Calculated properties

According to DFT (r2SCAN), NiGe (P63/mmc) has a formation energy of -0.2 eV per atom.
At the PET-OMat-S (machine-learned potential) level, Rh$_{8}$Fe$_{2}$ScZrMg$_{4}$ (I4/mmm) shows a formation energy of -0.5 eV per atom.
At the DFT (PBEsol) level, Pb3Zn5S8 (P3m1) shows a formation energy of -0.6 eV per atom.
At the vdW-DF3-opt2 level, Ti$_{3}$HfSiC$_{2}$ (Cmcm) shows a formation energy of -0.9 eV per atom.
According to TPSS, AlGa$_{6}$N$_{2}$As$_{5}$ (Cm) (remark: doubtful: it includes the strain energy of another functional's geometry) has a formation energy of -0.2 eV per atom.
According to PET-OMat-S (machine-learned potential), Ag$_{5}$Ba (P6/mmm) has a formation energy of -0.2 eV per atom.
At the MACE-MPA-0 (machine-learned potential) level, SrCu2Se4 (I41/a) shows a formation energy of -0.6 eV per atom.
At the DFT-LDA level, NbHfSi$_{4}$C$_{6}$ (Cm) (remark: doubtful: it includes the strain energy of another functional's geometry) shows a formation energy of 0.0 eV per atom.
At the PET-OMat-S (machine-learned potential) level, CuAsS (Pbcn) shows a formation energy of -0.2 eV per atom. Measurements on CuAsS (Pnma) find a formation enthalpy of -64.3 kJ/mol (at 298 K, by electromotive force measurements).
According to hybrid DFT (HSE06), PdBaP (P6$_{3}$/mmc) (remark: doubtful: it includes the strain energy of another functional's geometry) has a formation energy of -1.1 eV per atom.
According to PET-OMAD-S+D3(BJ) (machine-learned potential), Na3LuCl6 (R-3) has a formation energy of -2.0 eV per atom.
At the rVV10 level, PtMoSe4 (C2/m) shows a formation energy of -0.2 eV per atom.
According to DFT-LDA, AlMn$_{2}$Ti (P4/mmm) (remark: doubtful: it includes the strain energy of another functional's geometry) has a formation energy of -0.3 eV per atom.
According to TM, Al$_{2}$AuPd (P-3m1) has a formation energy of -0.3 eV per atom.
According to MACE-MPA-0 (machine-learned potential), Ru$_{4}$RhHf$_{5}$ (P4/mmm) has a formation energy of -0.8 eV per atom.
According to DFT-LDA, Ti3MoGe2 (P-3m1) (remark: doubtful: it includes the strain energy of another functional's geometry) has a formation energy of -0.6 eV per atom.